Calculated properties

[r²SCAN] YRu2O6 (space group P-31m): largest atomic moment = 1.34 μB, magnetisation = 0.00 T, lead of parallel spins over the best other order = -13.5 meV per magnetic atom
[r²SCAN] Mn2Co3Ge (space group R-3m): largest atomic moment = 3.85 μB, size of the spin polarisation at Fermi level = 52 %, lead of parallel spins over the best other order = 5 meV per magnetic atom
[r²SCAN] Nb5Mn4Pd (space group C2): largest atomic moment = 3.29 μB, magnetisation = 0.00 T, size of the spin polarisation at Fermi level = 0.00 %, lead of parallel spins over the best other order = -75 meV per magnetic atom
[r²SCAN] Ti4FeCo (space group F-43m): largest atomic moment = 2.19 μB, magnetisation = 0.03 T, size of the spin polarisation at Fermi level = 3 %, lead of parallel spins over the best other order = 13 meV per magnetic atom
[r²SCAN] YFeAlSi2 (space group P3m1): largest atomic moment = 2.81 μB, magnetisation = 0.00 T, size of the spin polarisation at Fermi level = 0.00 %, lead of parallel spins over the best other order = -145 meV per magnetic atom
[r2SCAN+U] Fe21Ga7O40 (space group C2): largest atomic moment = 3.96 μB, magnetisation = 1.13 T, lead of parallel spins over the best other order = -97 meV per magnetic atom
[r²SCAN] BaVC (space group P4/nmm) (remark: the magnetic order is undecided): largest atomic moment = 0.10 μB, magnetisation = 0.00 T, size of the spin polarisation at Fermi level = 4 %
[r2SCAN+U] VO2 (space group Pbcn): largest atomic moment = 0.88 μB, magnetisation = 0.40 T, size of the spin polarisation at Fermi level = 100 %, lead of parallel spins over the best other order = 18 meV per magnetic atom
[r²SCAN] Mn3GeB (space group Pm-3m): largest atomic moment = 3.24 μB, magnetisation = 1.79 T, size of the spin polarisation at Fermi level = 7 %, lead of parallel spins over the best other order = 92.6 meV per magnetic atom
[r²SCAN] Mn2Ga2AlSi (space group Pmm2) (remark: the magnetic order is undecided): largest atomic moment = 2.85 μB, magnetisation = 0.00 T, size of the spin polarisation at Fermi level = 0.00 %, lead of parallel spins over the best other order = -169 meV per magnetic atom
[r2SCAN+U] V3O4F2 (space group Pmn2_1): largest atomic moment = 1.49 μB, magnetisation = 0.61 T, lead of parallel spins over the best other order = 13 meV per magnetic atom
[r²SCAN] Mn3NiSi (space group P2_13): largest atomic moment = 3.55 μB, magnetisation = 0.00 T, size of the spin polarisation at Fermi level = 0.00 %, lead of parallel spins over the best other order = -66 meV per magnetic atom
[GGA-PBEsol] TiMn2GaC2 (space group P6_3/mmc): largest atomic moment = 1.54 μB, magnetisation = 0.00 T, size of the spin polarisation at Fermi level = 0.00 %, lead of parallel spins over the best other order = -4 meV per magnetic atom
[r²SCAN] NaLaReTcO6 (space group R3): largest atomic moment = 1.40 μB, magnetisation = 0.00 T
[r2SCAN+rVV10] La2Co2S5 (space group Pbam): largest atomic moment = 2.18 μB, magnetisation = 0.00 T, lead of parallel spins over the best other order = -183 meV per magnetic atom
[r2SCAN+U+rVV10] Co2Sb2O5 (space group P4_12_12): largest atomic moment = 2.53 μB, magnetisation = 0.00 T, lead of parallel spins over the best other order = -28 meV per magnetic atom
[r2SCAN+U] CsLaFe12O20 (space group F23): largest atomic moment = 3.64 μB, magnetisation = 0.00 T, lead of parallel spins over the best other order = -301 meV per magnetic atom
[r2SCAN+U] Ca4NiO5 (space group Pmn2_1): largest atomic moment = 1.68 μB, magnetisation = 0.00 T, lead of parallel spins over the best other order = -30 meV per magnetic atom
[r2SCANh] α-Sr2CrO4: largest atomic moment = 1.66 μB, magnetisation = 0.00 T, lead of parallel spins over the best other order = -34 meV per magnetic atom
[r²SCAN] tetragonal Fe3B (space group I-4): largest atomic moment = 2.65 μB, magnetisation = 2.15 T, size of the spin polarisation at Fermi level = 33 %, lead of parallel spins over the best other order = 127 meV per magnetic atom; vs measured: saturation magnetisation 1.61 T (tetragonal, 298 K)
[r²SCAN] Sr2CuNiCoFeN4 (space group P4mm) (remark: the magnetic order is undecided): largest atomic moment = 3.12 μB, magnetisation = 0.01 T, size of the spin polarisation at Fermi level = 10 %, lead of parallel spins over the best other order = -5 meV per magnetic atom
[r²SCAN] SrVN2 (space group P4/nmm): largest atomic moment = 0.64 μB, magnetisation = 0.00 T, lead of parallel spins over the best other order = -15 meV per magnetic atom
[r²SCAN] BaAg2MnO6 (space group C2/m): largest atomic moment = 2.45 μB, magnetisation = 0.00 T, lead of parallel spins over the best other order = -4 meV per magnetic atom
[r2SCAN+U] CuZnV2O6 (space group P1): largest atomic moment = 0.72 μB, magnetisation = 0.11 T
[GGA-PBEsol] NbFeB2 (space group Pnma): largest atomic moment = 1.16 μB, magnetisation = 0.00 T, size of the spin polarisation at Fermi level = 0.00 %, lead of parallel spins over the best other order = -18 meV per magnetic atom
[r²SCAN] Ni2PdCu2 (space group I4/mmm) (remark: the magnetic order is undecided): largest atomic moment = 0.73 μB, magnetisation = 0.00 T, size of the spin polarisation at Fermi level = 0.00 %, lead of parallel spins over the best other order = -2 meV per magnetic atom
[r²SCAN] TcMn2B (space group Cmcm): largest atomic moment = 2.74 μB, magnetisation = 0.00 T, size of the spin polarisation at Fermi level = 0.00 %, lead of parallel spins over the best other order = -236 meV per magnetic atom
[r2SCAN+rVV10] IrWSe5 (space group P-1) (remark: the magnetic order is undecided): largest atomic moment = 0.11 μB, magnetisation = 0.01 T, size of the spin polarisation at Fermi level = 11 %
[r²SCAN] Mn3Si (space group P6_3/mmc): largest atomic moment = 3.36 μB, magnetisation = 0.55 T, size of the spin polarisation at Fermi level = 21 %, lead of parallel spins over the best other order = -83 meV per magnetic atom; vs measured: Mn3Si (Fm-3m): ordered moment 1.72 μB (single crystal, for Mn, single-crystal neutron diffraction)
[r2SCAN+U] CoMnTiO4 (space group Imma): largest atomic moment = 4.13 μB, magnetisation = 0.30 T, lead of parallel spins over the best other order = -50 meV per magnetic atom
[r2SCAN+rVV10] Co2B2O3Se3 (space group P1): largest atomic moment = 1.53 μB, magnetisation = 0.02 T, size of the spin polarisation at Fermi level = 9 %
[r²SCAN] InIr2O6 (space group P2_1/m): largest atomic moment = 0.20 μB, magnetisation = 0.00 T, lead of parallel spins over the best other order = -4 meV per magnetic atom